Q: What does PBE give for AlGa2P3 (Cc)?
A: The calculated Eg (direct) is 1.837 eV.

Task: estimate the HSE06@PBE result for HgZn3S4 (P3m1, no. 156).
Answer: calculated Eg (direct) 1.738 eV

Q: What does HSE06@PBE give for PbCdSeTe (Pmm2, no. 25)?
A: The calculated Eg (direct) is 1.797 eV.

Task: estimate the HSE06@PBE result for PbAlS2F (P4/mmm) (+6.75% shear strain between [001] and [100]).
Answer: calculated Eg (direct) 1.158 eV

Q: What does HSE06 give for BaCaZr2O6 (P4/mmm, no. 123)?
A: The calculated Eg (direct) is 4.795 eV.

Task: estimate the PBE result for MgSc2Se4 (Fd-3m, no. 227) (on the lattice of MgY2Se4).
Answer: calculated Eg (direct) 1.179 eV
In the lab, unstrained MgSc2Se4 (Fd-3m) shows a band gap of 2.3 eV (powder, optical absorption).

Task: estimate the HSE06@PBE result for Se3Cl2 (P2_1/c, no. 14) (+2.4% uniaxial strain along [100]).
Answer: calculated Eg (direct) 2.398 eV

Q: What does HSE06@PBE give for Mo4Se5Te3 (Pm, no. 6)?
A: The calculated Eg (direct) is 1.261 eV.

Task: estimate the PBE0 result for ScGaN2 (P-4m2, no. 115).
Answer: calculated Eg (direct) 4.561 eV

Q: What does HSE06 give for SrCaTi2O6 (I-42m) (-3.6% biaxial strain in the (001) plane)?
A: The calculated Eg (direct) is 3.838 eV.

Task: estimate the WC result for ScAl3O6 (R3).
Answer: calculated Eg (direct) 5.127 eV

Task: estimate the PBE+D3(BJ) result for gamma-Li2BeSiO4 (-1.5% biaxial strain in the (001) plane).
Answer: calculated Eg (direct) 5.962 eV

Task: estimate the PW91 result for GaBAs2 (P-4m2) (at 4 GPa).
Answer: calculated Eg (direct) 0.690 eV

Task: estimate the GW (G₀W₀@LDA) result for RbHgF3 (Pm-3m, no. 221).
Answer: calculated Eg (direct) 4.915 eV

Q: What does PBEsol give for defect chalcopyrite CdGa2Se4 (I-4) (-2% biaxial strain in the (001) plane)?
A: The calculated Eg (direct) is 1.320 eV.
As measured, unstrained CdGa2Se4 (I-4) has a smallest direct gap of 2.43 eV (direct, optical absorption).

Q: What does HSE06@PBE give for GeSi2O6 (C222) (+1% biaxial strain in the (001) plane, other dimensions held)?
A: The calculated Eg (direct) is 6.688 eV.

Task: estimate the LDA result for Cd2Mg3S4Te (R3m).
Answer: calculated Eg (direct) 0.151 eV

Task: estimate the HSE06@PBE result for HfZr3O8 (P-4m2, no. 115) (-0.8% uniaxial strain along [001]).
Answer: calculated Eg (direct) 6.139 eV

Q: What does r2SCAN give for B2NP (P3m1, no. 156)?
A: The calculated Eg (direct) is 1.162 eV.

Task: estimate the GW (G₀W₀@PBE) result for rock-salt CsF (Fm-3m).
Answer: calculated Eg (direct) 8.614 eV

Q: What does HSE06 give for ZrTiO4 (P-4m2, no. 115) (at 3 GPa)?
A: The calculated Eg (direct) is 3.964 eV.
Experimentally, ZrTiO4 (alloy, Pbcn) at ambient pressure has a band gap of 3.65 eV (diffuse reflectance at room temperature).

Q: What does HSE06@PBE give for orthorhombic perovskite SrZrO3 (Pnma, no. 62) (+0.75% biaxial strain in the (001) plane)?
A: The calculated Eg (direct) is 5.747 eV.

Task: estimate the PBE result for YAl3O6 (R3, no. 146) (on the lattice of YGa3O6).
Answer: calculated Eg (direct) 4.088 eV

Q: What does PBE give for In3Ga2AlN6 (Cm) (+1% uniaxial strain along [001])?
A: The calculated Eg (direct) is 0.519 eV.